CuFeO3 [R-3], (01-12) surface
functional: r2SCAN meta-GGA
surface energy γ: 0.99 J/m²

Si1 Ta2 [I4/mcm, tetragonal], without spin polarization
functional: r2SCAN meta-GGA
modulus of elasticity in shear: 123 GPa
E: 314 GPa

Fe3AlC [R-3m]
functional: r2SCAN meta-GGA
formation energy from the elements: -0.03 eV/atom

C15 ZrMo2 [Fd-3m]
functional: r2SCAN meta-GGA
magnetic moment: 0.00 Bohr magnetons per atom

gamma-MgAgSb
functional: r2SCAN meta-GGA
cell volume per atom: 23.0 Å^3/atom
experiment: MgAgSb (I-4c2): volume 22.27 Å³/atom (diffraction)

Br4 Rb1 [P1, triclinic]
functional: G0W0 from r2SCAN, before the exciton
computed fundamental gap from G0W0 without electron–hole interaction: 3.74 eV

monoclinic In2Ge2O7
functional: HSE06 hybrid DFT
computed minimum direct energy gap: 3.86 eV
computed E_gap with SO coupling: 3.86 eV
experiment: band gap 4.43 eV

tetragonal WSi2 [I4/mmm], (101) surface
functional: r2SCAN meta-GGA
work function: 5.12 eV
experiment: WSi2 (I4/mmm): work function 4.7 eV (300 K)